Simulation summary

Compound, Symmetry, Functional, Remark, Result, experiment
rock-salt EuTe, Fm-3m, optB88-vdW, "the same as without the splitting, since it is a metal in optB88-vdW", highest Γ-point phonon frequency including LO-TO splitting 115 cm⁻¹, "EuTe (phase not stated): zone-centre LO phonon = 145 cm⁻¹ (1.8 K, resonant Raman scattering)"
CsBiGeS4, P2_1/c, DFT-r2SCAN, -, cohesion energy 3.44 eV per atom, -
CsNO3, P3_1, rev-vdW-DF2, -, formation enthalpy -1.12 eV per atom, formation enthalpy = -506 kJ/mol (298 K)
cubic Laves phase YFe2, -, MS2, -, spin magnetic moment of Y 0.33 Bohr magnetons; spin magnetic moment of Fe 2.12 Bohr magnetons, "ordered moment = 1.77 μB (MgCu2 type, for Fe)"
orthorhombic Cr3C2, -, DFT-PBE, -, unit-cell parameter a 5.480 Å; b 2.788 Å; length of lattice vector c 11.461 Å, a = 5.553 Å (on the paper's own axes)
HgCdSBr, Cmmm, DFT (LDA), -, unit-cell parameter a 9.440 Å; b 16.043 Å; length of lattice vector c 5.326 Å, -
Na2CdSnS4, C2, DFT-HSE06, -, formation enthalpy -0.90 eV per atom, -
claudetite (As2O3), -, rVV10, -, formation enthalpy -1.27 eV per atom, "formation enthalpy = -313 kcal/mol for As4O6 (monoclinic, 298 K)"
AlVTe2O8, P2_1/c, revPBE, it relaxed far from the starting structure, formation enthalpy -1.67 eV per atom, -
Fe3Al2Si3O12, Ia-3d, r²SCAN+D4, -, magnetic moment 0.20 μB per atom, -
BaSnS2, P2_1/c, B3LYP, -, calculated direct band gap 2.64 eV, band gap = 2.4 eV (monoclinic)
chalcopyrite CuGaSe2, I-42d, DFT-r2SCAN, -, average volume per atom 21.8 A^3/atom, "volume = 21.76 Å³/atom (293 K, diffraction)"